| compound | symmetry | case | functional | remark | result | measured |
|---|---|---|---|---|---|---|
| trigonal Ga5InSb6 | P3m1 | -3% biaxial strain in the (10-10) plane, other dimensions held | DFT-HSE06 | - | computed smallest direct gap 0.268 eV | - |
| pyrite FeS2 | Pa-3 | at 10 GPa | DFT-PBEsol | without LO-TO splitting | highest zone-center phonon 476 cm⁻¹ | FeS2 (pyrite, cubic, Pa-3) at ambient pressure: highest zone-centre phonon = 430 cm⁻¹ (single crystal, 300 K, micro-Raman) |
| orthorhombic Ga | Cmcm | - | DFT-PBEsol | - | volume 18.0 Å³ per atom | volume = 18.68 Å³/atom (257 K, diffraction) |
| monoclinic BiSbSTeSe | Cm | - | r²SCAN+D3(BJ) | - | lattice constant a 20.02 Å; lattice constant b 4.115 Å; lattice constant c 7.172 Å; density 6.427 g/cm³; mean distance to the nearest neighbour 2.802 Å; β of the conventional cell 95.40 ° | - |
| orthorhombic Mo2TiZrN4 | Pmmm | - | AM05 | - | density of states within about 0.2 eV of the Fermi level 0.586 states/eV per atom | - |
| orthorhombic K3FrBr4 | Cmmm | - | PET-MAD-S 1.6 (machine-learned potential) | - | bulk modulus 12 GPa | - |
| La2PtCuC | P4/mmm | - | optB88-vdW | - | density of states within about 0.2 eV of the Fermi level 0.789 states/eV per atom | - |
| D03 Fe3Ga | Fm-3m | +2.25% shear strain between [001] and [110] | PBEsol+DMFT | - | computed band gap 0.00 eV | - |
| Zn2HgSTe2 | Imm2 | - | DFT-PBEsol | - | formation energy -0.36 eV per atom | - |
| monoclinic PbZr2GeS6Se2 | Cm | at 1.5 GPa | r²SCAN+D3(BJ) | - | longest distance from Ge to its first shell of neighbours 2.480 Å; change in volume -5.039 % | - |
| Cs2Se2O5 | P1 | - | DFT-PBEsol | - | static dielectric constant 5.6 | - |
| orthorhombic Sn4Ge3Si3 | Imm2 | - | MACE-MPA-0 (machine-learned potential) | - | bulk modulus 59 GPa | - |